crystal & space group & system & method & remark & result & experiment \\
\hline
α-Al2O3(0001) slab with a fluorinated surface holding 15.3 F per nm² & - & reaction Al* + 3 F* + 2 NH3(g) → Al vacancy + AlF3(NH3)2(g) at a top Al atom (originally bonded to 3 O and 3 F), lateral cell area of 1.37 nm² & r2SCAN+rVV10 & not checked against measurements & overall reaction energy per atom removed 2.01 eV & - \\
gaseous AlCl2(NMe2) & - & name: dichloro(dimethylamido)aluminium & binary-encounter-Bethe (BEB) theory on Hartree-Fock orbitals with an ωB97M-V threshold & not checked against measurements & electron-impact ionization rate coefficient (Maxwellian electrons, kT = 2 eV) 3.5e-16 m³/s; electron-impact ionization rate coefficient (Maxwellian electrons, kT = 3 eV) 2.9e-15 m³/s; electron-impact ionization rate coefficient (Maxwellian electrons, kT = 5 eV) 2e-14 m³/s; electron-impact ionization rate coefficient (Maxwellian electrons, kT = 10 eV) 1.1e-13 m³/s & - \\
clean platinum (111) surface & - & (benzene)(1,3-cyclohexadiene)ruthenium adsorbed, lateral cell area: 1.07 nm² & r2SCAN+rVV10 & a lower, reacted state exists; its electronic state is in doubt & molecular adsorption energy (negative if bound) -1.85 eV & - \\
graphite (0001) & - & one impact of a neutral 56 eV Ar atom, incident along the normal, aimed at a point 0.1 Å from the highest C atom, on a line that passes 0.10 Å from C at the top and 1.36 Å from C at the top, slab at 0 K, depths below the host's highest atom, negative above it & r2SCAN molecular dynamics & one trajectory, not a mean & depth of the projectile (at 0.8 fs) -3.42 Å; depth of the projectile (at 4.7 fs) -2.77 Å; depth of the projectile (at 8.7 fs) -2.12 Å; depth of the projectile (at 12.9 fs) -1.48 Å; depth of the projectile (at 16.7 fs) -0.97 Å; depth of the projectile (at 18.7 fs) -0.79 Å & - \\
ferroelectric orthorhombic ZrO2 & - & La_Zr & r²SCAN & - & distance from the La atom to its nearest neighbour, O (charge +1) 2.31 Å; displacement of the La atom from the lattice site (charge +1) 0.24 Å; distance from the La atom to its nearest neighbour, O (charge 0) 2.30 Å; displacement of the La atom from the lattice site (charge 0) 0.16 Å & - \\
SiC & P63mc & As on Si's site at the triple Shockley stacking fault (5,3) on (0001), 4H polytype, Zhdanov numbers counted towards the Si face, charge +1, relative to its cubic site in the bulk on the polar fault's lower-energy side & PBEsol on rescaled r2SCAN geometries (VASP) & not checked against measurements; uncertain by about 0.01 eV from the potential step across the fault & site energy (0.9 Å from the fault's middle towards the anion face, in cubic stacking) 0.152 eV; site energy (1.6 Å from the fault's middle towards the cation face, in hexagonal stacking) 0.193 eV; site energy (3.5 Å from the fault's middle towards the anion face, in cubic stacking) 0.085 eV & - \\
PtAl2 & Fm-3m & CaF2 prototype, tensile axis ∥ [100], all other σ_ij = 0 & r²SCAN & past the first instability in r2SCAN & lowest phonon frequency (over a small supercell's wavevectors without the translations, negative if imaginary, at 10% tensile strain) 0.95 THz; lowest phonon frequency (over a small supercell's wavevectors without the translations, negative if imaginary, at 12.5% tensile strain) -0.85 THz; lowest phonon frequency (over a small supercell's wavevectors without the translations, negative if imaginary, at 20% tensile strain) -1.91 THz; lowest phonon frequency (over a small supercell's wavevectors without the translations, negative if imaginary, at 30% tensile strain) -2.16 THz; lowest phonon frequency (over a small supercell's wavevectors without the translations, negative if imaginary, at 47.5% tensile strain) -5.46 THz & - \\
amorphous HfO2 with 6.7 OH per nm² & - & N atom (in C8H25N4Sn; bonded to 2 C and Sn) of reacted Sn(NMe2)4 (turned into C8H25N4Sn (with H from the slab, on Hf and O)), coverage 0.84 per nm² & HSE06 ΔSCF on r2SCAN+rVV10 geometries & its lab check passed, but had no case like this; one small patch, and a learned potential made the glass; other products may be lower & core-level N 1s binding energy (from the vacuum level of the adsorbate-free surface, calibrated to one measured line) 402.58 eV & - \\
SiF3I(a) → SiF2I(a) + F(a) on the Si-terminated (10-12) face of TaSi2 & - & - & harmonic transition-state theory on optB88-vdW//rev-vdW-DF2 & the same calculation in rev-vdW-DF2 missed its lab check on barriers; a lower path, on which other bonds change too, may exist & log10 of the forward rate constant in s⁻¹ (200 °C) 4.0; log10 of the forward rate constant in s⁻¹ (300 °C) 5.4; log10 of the forward rate constant in s⁻¹ (400 °C) 6.4; log10 of the backward rate constant in s⁻¹ (300 °C, per site at unit coverages) 0.5; log10 of the reaction probability per collision from the gas (300 °C) -7.3 & - \\
Si4O5N2 on Si(001) & - & Si dangling bond (backed by three Si, a model of the Pb1 centre) near the interface, 1.0 Å into the Si from interface 2, total charge +1, reaction: Si-H + H in a bond of the channel → bare Si + H2 & r2SCAN + harmonic transition-state theory & one path at one site in one model; the H2 is bound to the site; the reactants have a lower arrangement; only H's modes are counted; no tunnelling; the same calculation in HSE06 missed its lab check & kinetic isotope effect on the forward rate, hydrogen over deuterium (at 125 °C) 2.2; kinetic isotope effect on the forward rate, hydrogen over deuterium (at 400 °C) 1.8 & - \\
gas-phase dissociative electron attachment e⁻ + GeEtCl2 → GeEtCl + Cl⁻ & - & - & r2SCAN-D4//ωB97X-D3(BJ) & not checked against measurements & thermochemical threshold energy at 0 K -0.66 eV & - \\
outward diffusion of H at the Rh(111) surface & - & the most weakly bound atom of an adsorbed layer of 14.2 H atoms/nm² (8 per cell), with the others left on the surface, from its most stable site 2.15 to 4.3 Å deep to that up to 2.15 Å deep, no tunneling & BEEF-vdW + harmonic transition-state theory on rescaled rev-vdW-DF2 geometries and vibrations & not checked against measurements & log10 of the rate constant in s⁻¹ (200 °C) 7.8; log10 of the rate constant in s⁻¹ (300 °C) 8.7; log10 of the rate constant in s⁻¹ (400 °C) 9.3 & - \\
amorphous InGaZnO4 of low density (5.53 g/cm³) & - & O atom (neighbours Ga at 1.80 Å (which has 3 O), Zn at 2.20 Å (5 O), In at 2.22 Å (5 O), In at 2.40 Å (6 O); 2.51 Å from the defect) at an O vacancy (charge +2; the missing O was bonded to 2 In, 1 Ga and 1 Zn; nearest metals Ga at 2.2 Å, In at 2.3 Å, In at 2.6 Å, Zn at 3.7 Å and Zn at 3.7 Å), 1 eV broadening, energy scale calibrated to ZnO's measured peak & r2SCAN with a full core hole & not checked against measurements; a learned potential made the glass; includes a lasting rearrangement of the glass & peak cross-section of the O K-edge absorption (1st of 2 peaks) 1.20 Mb; peak cross-section of the O K-edge absorption (2nd of 2 peaks) 0.90 Mb & - \\
CCCC adsorbed on Ru(10-15) & - & - & rev-vdW-DF2 & - & shortest bond from adsorbate C to surface Ru 2.06 Å; longest C-C bond length within the adsorbate 1.47 Å & - \\
clean tungsten (110) surface & - & inhibitor layer of acetic acid (bound by AcOH → C2H3O2* + ½ H2), lateral cell area: 1.48 nm² & optB88-vdW//r2SCAN+rVV10 & r2SCAN+rVV10 missed its lab check on layers' densities and losses & reaction energy per added molecule (from 0 to 0.7 per nm²) -2.20 eV; reaction energy per added molecule (from 0.7 to 1.3 per nm²) -2.25 eV; reaction energy per added molecule (from 1.3 to 2.7 per nm²) -2.28 eV; reaction energy per added molecule (from 2.7 to 3.4 per nm²) -2.36 eV; reaction energy per added molecule (from 3.4 to 4 per nm²) -2.44 eV; reaction energy per added molecule (from 4 to 4.7 per nm²) -2.35 eV & - \\
diamond-cubic Ge & Fd-3m & interstitial C, net spin 1 μB at charge +1 and 0 μB at charge 0 & r2SCAN + one-dimensional multiphonon theory with HSE06 coupling & the spin is unsure; such values missed their lab check badly, and real capture can be far faster & direct multiphonon capture cross-section at 300 K (hole capture at charge 0) 3.4e-15 cm² & - \\
an isolated pair of neutral K and Au atoms & - & lowest electronic state found, relative to the separate atoms & scalar-relativistic Hartree-Fock & not checked against measurements & interaction energy (0.3 Å apart) 8629.9 eV; interaction energy (0.35 Å apart) 5807.9 eV; interaction energy (0.4 Å apart) 4017.3 eV; interaction energy (0.45 Å apart) 2843.4 eV; interaction energy (0.5 Å apart) 2063.5 eV; interaction energy (0.6 Å apart) 1163.1 eV & - \\
silicon-rich amorphous SiN:H network in which H makes up 13% of the atoms (Si52N56H16 cell) & - & one H2O molecule, at rest in the deepest energy well of a single cell, centered 2.32 Å from the closest atom of the undisturbed matrix, with a closest contact of 1.83 Å between H and N & r2SCAN+rVV10 & the glass is a bond-switching model; for the intact gas, which may also react with the glass & Bader charge of the molecule -0.04 e; longest bond length in the molecule 0.997 Å; largest displacement of an atom of the glass 0.21 Å; strain energy of the glass 0.41 eV & - \\
α-cristobalite SiO2(101) with a single-silanol surface concentration of 4.9 × 10¹⁴ cm⁻² & - & reaction O-SiH2(NEt2)* + OH → O-SiH(NEt2)* + H2O (hydrogen abstraction by a radical; following O-H* + SiH2(NEt2)2 → O-SiH2(NEt2)* + HNEt2; the grafted Si is bonded to one O of the surface), periodic cell with a 1.63 nm² cross section & rev-vdW-DF2//r2SCAN+rVV10 & not checked against measurements & reaction energy (from the separated reactants to the separated products) -1.40 eV; reaction energy (from the separated reactants to the adsorbed products, before desorption) -1.97 eV; desorption energy of the gaseous product 0.57 eV & - \\
WC(20-23) twin GB (WC prototype) & - & - & RPBE & not checked against measurements & grain boundary energy 3.065 J/m² & - \\
the gas-phase dissociative ionization e⁻ + InCl(OEt) → InCl + OEt⁺ (rearranged) + 2 e⁻ & - & - & ωB97M-V//ωB97X-D3(BJ) & not checked against measurements & thermochemical threshold energy at 0 K 7.26 eV & - \\
isomerization of the cyclic adsorbate cyclo[CCCCHCHCH]* to ring-opened CCHCHCHCC* on Ir(111) & - & - & harmonic transition-state theory on rev-vdW-DF2 & this method missed its lab check on barriers & log10 of the forward rate constant in s⁻¹ (200 °C) 3.3; log10 of the forward rate constant in s⁻¹ (300 °C) 5.0; log10 of the forward rate constant in s⁻¹ (400 °C) 6.3; log10 of the backward rate constant in s⁻¹ (300 °C) -1.7 & - \\
NiAl & Pm-3m & unsupported 0.61-nm-thick nanosheet with (110) faces, made, slab of 3 atomic layers, ordered H adlayer (8.6 atoms/nm²) on the top surface & PBEsol on rescaled r2SCAN geometries & - & density of states at the Fermi level (per atom of the conductor) 0.569 states/(eV atom) & - \\
atomic H adsorbed on Ni/Si-terminated NiSi(111) precovered with 0.6 iPr-dad per nm² & - & 1.54 nm² cell, iPr-dad: 1,4-diisopropyl-1,4-diazabutadiene & rev-vdW-DF2 & - & shortest bond from adsorbate H to surface Si 1.51 Å & - \\
the gas-phase dissociative ionization e⁻ + TiCl3(NCO) → TiCl2(NCO)⁺ + Cl + 2 e⁻ & - & - & r2SCAN-D4//ωB97X-D3(BJ) & not checked against measurements & thermochemical threshold energy at 0 K 12.60 eV & - \\
interstitial N at the (112)[1-10] symmetric tilt grain boundary in C11b MoSi2 & - & GB solute coverage = 2.44 atoms nm⁻² & r²SCAN & - & shortest N-Si distance 1.72 Å; Bader charge of the N solute -2.34 e; expansion normal to the boundary, relative to the clean one 0.11 Å & - \\
non-crystalline Ta2O5 with 4.7 surface OH groups per square nanometer & - & reaction Mo(CO)6 → Mo(CO)5* + CO, 1.27 nm² surface unit cell, gas-phase pressure of 10 Pa & transition-state theory on ωB97M-V//r2SCAN+rVV10 & not checked against measurements; one patch of a glass that a learned potential made; the slab has a lower form & Arrhenius activation energy of desorption of the gaseous product (250 °C) 0.22 eV; log10 of the rate constant of desorption of the gaseous product in s⁻¹ (250 °C) 12.1 & - \\
Si22C22O33H66 model of organosilicate glass (SiCOH) with a methyl-to-silicon ratio of 1 & - & reaction Si-CH3 + HCl → Si-Cl + CH4 of one molecule with one Si-CH3 bond, in the product state for a single 1.85 Å bond selected for its low transition-state energy, attacked Si coordinated by 2 O and 2 C, leaving C by 3 H and 1 Si at 111°, 111° and 113° to that bond & r2SCAN+rVV10 & the glass is a bond-switching model & Bader charge of the attacked Si 3.07 e; Bader charge of the molecule's Cl -0.77 e & - \\
dissociation of adsorbed SiCl4 into adsorbed SiCl3 and an adsorbed Cl atom on Si-terminated IrSi(011) (axes b < a < c) & - & - & harmonic transition-state theory on RPBE//rev-vdW-DF2 & - & log10 of the backward rate constant in s⁻¹ (300 °C, per site at unit coverages) -8.4; log10 of the reaction probability per collision from the gas (300 °C) -15.6 & - \\
Ta & Im-3m & - & PBEsol & - & volume 17.7 Å³/atom & volume 18.06 Å³/atom (diffraction) \\
amorphous indium zinc oxide with an atomic In:Zn ratio of 5:1 & - & In atom (bonded to 6 O; 3.77 Å from the defect) at an O vacancy (charge +2; the missing O was bonded to 4 In; nearest metals In at 2.3 Å, In at 2.5 Å, In at 2.6 Å, In at 2.7 Å and Zn at 3.2 Å) & HSE06 on r2SCAN geometries & such values missed their lab check, which had only other elements; a learned potential made the glass; the sign means little, as η is near 1 & quadrupole coupling C_Q of ¹¹⁵In 179 MHz & - \\
GaN & - & Ti_Ga, total spin moment of 0 μB in the +1 charge state and 1 μB in the 0 charge state & HSE06 & such barriers missed their lab check, and real ones can be far lower & classical capture barrier from the configuration-coordinate curves (electron capture at charge +1) 0.07 eV; Marcus capture barrier (electron capture at charge +1) 0.07 eV; classical capture barrier from the configuration-coordinate curves (hole capture at charge 0) 1.91 eV; Marcus capture barrier (hole capture at charge 0) 1.79 eV & - \\